Task: estimate the HSE06 result for CdPb2S3 (Immm).
Answer: volume 24.5 Å³/atom

Q: What does PBEsol+D3(BJ) give for Al3AsSb2 (I-4m2)?
A: The volume is 26.2 Å³/atom.

Q: What does PBEsol give for Pt5Au (P4/mmm) ((001) in-plane biaxial strain of +1.2%)?
A: The volume is 15.4 Å³/atom.

Q: What does r2SCAN give for MgTlF3 (Pm-3m) (under an applied pressure of 2 GPa)?
A: The volume is 13.3 Å³/atom.

Task: estimate the PET-OMAD-S (machine-learned potential) result for BeCdSn2Sb4 (I-4).
Answer: volume 30.6 Å³/atom

Q: What does PET-OMAD-S (machine-learned potential) give for MgHg2S3 (Immm)?
A: The volume is 19.5 Å³/atom.

Task: estimate the r2SCAN result for BeHg3S4 (I-42m) ((001) in-plane biaxial strain of -0.5%).
Answer: volume 22.3 Å³/atom

Task: estimate the SOGGA result for CaZrIr2 (P4/mmm) ((001) in-plane biaxial strain of -4.5%).
Answer: volume 17.4 Å³/atom

Task: estimate the PBEsol result for CaPdAu (Imma).
Answer: volume 19.4 Å³/atom

Task: estimate the PBEsol result for RuAl2 (I4/mmm).
Answer: volume 13.7 Å³/atom

Task: estimate the r2SCAN result for thallium bismuth disulfide (R-3m) (under an applied pressure of 1 GPa).
Answer: volume 26.7 Å³/atom
In experiments on TlBiS2 (R-3m) at ambient pressure, the volume is 26.59 Å³/atom (295 K, diffraction).

Task: estimate the PBEsol result for V2PdCuS4 (P-3m1).
Answer: volume 15.2 Å³/atom